MgAl in R-3m, +1% uniaxial strain along [1-100] | GGA-PBE | cell volume per atom 19.9 Å3/atom
NbWS4 in Cm | SCAN (remark: doubtful: it includes the strain energy of another functional's geometry) | enthalpy of formation -0.99 eV per atom
Co3Ge2 in P-6m2, +1.5% uniaxial strain along [0001], other dimensions held | GGA-PBEsol | total magnetic moment per atom 0.40 μB/atom
Cr3C2N in P-62m, -0.8% biaxial strain in the (0001) plane | GGA-PBE (remark: doubtful) | lattice parameter a 4.641 Å | unit-cell parameter c 2.603 Å | D_calc 6.635 g/cm3 | nearest-neighbor distance averaged over all atoms 2.018 Å | minimum distance from Cr to its nearest neighbors 2.014 Å | longest Cr–X distance (X = first-shell neighbor) 2.025 Å
LiScF4 in R-3m, at 5 GPa | PET-OMat-S (machine-learned potential) | cell volume per atom 10.7 Å3/atom
w-BN in P63mc, +2.4% uniaxial strain along [1-100] | revPBE | average electron effective mass 0.43 mₑ
Ge2Sc2Te5 in P-3m1, +3% uniaxial strain along [1-100] | optB86b-vdW | directionally averaged hole effective mass (harmonic mean) 0.587 mₑ
Lu2ScTl9 in P-3m1 | PW91 (remark: doubtful: it includes the strain energy of another functional's geometry) | enthalpy of formation -0.13 eV per atom
Mo4SSe7 in Pm | GFN1-xTB (tight binding) (remark: doubtful: it relaxed to a cell whose proportions differ from the given one's by over 8%) | average electron effective mass 1.01 mₑ
NiO in R-3m, +3% biaxial strain in the (0001) plane, other dimensions held | AM05 | total magnetic moment per atom 0.00 μB/atom
PbSiGe2 in P3m1, -3% biaxial strain in the (11-20) plane | r2SCAN+D3(BJ) | calculated bandgap 0.00 eV
Mn2AuIn in P4/mmm, +2% biaxial strain in the (110) plane, other dimensions held | GGA-PBE | density of states within about 0.4 eV of the Fermi energy 0.593 states/eV per atom | highest spin magnetic moment among all atomic sites 3.743 μB | strain-induced change in total energy 7.853 meV/atom | average in-plane stress (σxx + σyy)/2 (tensile > 0) 3.589 GPa
C15 TaCo2 in Fd-3m | MACE-MPA-0 (machine-learned potential) | enthalpy of formation -0.22 eV per atom
GaAlBSb3 in C2221 | MACE-MPA-0 (machine-learned potential) | softest optical mode frequency at q = 0 (negative if unstable) 56.64 1/cm
KGaOSe in Pmm2 | MACE-MPA-0 (machine-learned potential) | softest optical mode frequency at q = 0 (negative if unstable) 53.15 1/cm
CuSe in P42/mmc | LDA | density of states within about 0.2 eV of the Fermi energy 0.355 states/eV per atom | average Fermi velocity 7.327 10⁵ m/s
ReO3-type WO3, +1% biaxial strain in the (001) plane | PBE0@PBE | calculated bandgap 2.73 eV; vs experimental value: unstrained WO3 (monoclinic, P21/c): band gap = 2.8 eV
Si5C3 in P-43m, +3% biaxial strain in the (001) plane | Tersoff (force field) | cell volume per atom 12.8 Å3/atom
ZrSiO4 in Cmmm | GGA-PBEsol | cell volume per atom 10.3 Å3/atom; vs experimental value: ZrSiO4 (I41/amd): volume = 10.88 Å³/atom (diffraction)
Ti6GaSn in P-6m2 | GGA-PBEsol | enthalpy of formation -0.34 eV per atom
Heusler Cu2NiSn | GGA-PBEsol | density of states within about 0.2 eV of the Fermi energy 0.450 states/eV per atom | average Fermi velocity 7.187 10⁵ m/s
MgZnO2 in R-3m, +1.5% biaxial strain in the (0001) plane, other dimensions held | PET-OMat-S (machine-learned potential) (remark: without LO-TO splitting) | top zone-centre optical mode 499 1/cm
sphalerite-type CdSe, +0.5% uniaxial strain along [110] | LDA | D_calc 5.831 g/cm3 | nearest-neighbor distance averaged over all atoms 2.606 Å | minimum distance from Se to its nearest neighbors 2.606 Å | longest Se–X distance (X = first-shell neighbor) 2.607 Å | mean transverse strain ε_trans -0.195 %; vs experimental value: unstrained CdSe (zinc blende, F-43m): density = 5.66 g/cm³
Sr2NbTiO6 in P4/mmm, +2.25% shear strain between [110] and [001] | r²SCAN | density of states within about 0.2 eV of the Fermi energy 0.203 states/eV per atom
TiW2NbO8 in P2/m, +2% biaxial strain in the (010) plane | GGA-PBEsol | cell volume per atom 11.3 Å3/atom
B3AlP2Sb2 in Amm2, +3.6% shear strain between [100] and [010] | r²SCAN | density of states within about 0.2 eV of the Fermi energy 0.147 states/eV per atom | strain-induced change in total energy 3.054 meV/atom | stress in shear 1.652 GPa
zinc-blende SiGe in F-43m | GFN1-xTB (tight binding) | cell volume per atom 23.1 Å3/atom
Rb2LiRhBr6 in P-3m1 | PET-MAD-S 1.6 (machine-learned potential) | cell volume per atom 30.0 Å3/atom
Fe3Co2Ni in P4/mmm | GGA-PBE | density of states within about 0.2 eV of the Fermi energy 0.899 states/eV per atom | DOS spin polarization near EF -71.26 % | highest spin magnetic moment among all atomic sites 2.763 μB
Tl3AsS3 in R3m, +1% biaxial strain in the (11-20) plane | GGA-PBEsol | calculated bandgap 0.78 eV
Al2PAs in P-4m2 | GGA-PBEsol | calculated direct band gap 1.330 eV
L12 Pd3Pt, on the lattice of Pd3Fe | GGA-PBEsol | density of states within about 0.2 eV of the Fermi energy 1.781 states/eV per atom | average Fermi velocity 2.977 10⁵ m/s